Formula; Symmetry; Theory; Atomic volume [Å^3/atom]; experiment
Ag2In2GeSe6; Cc; BLYP; 30; volume = 25.76 Å³/atom (diffraction)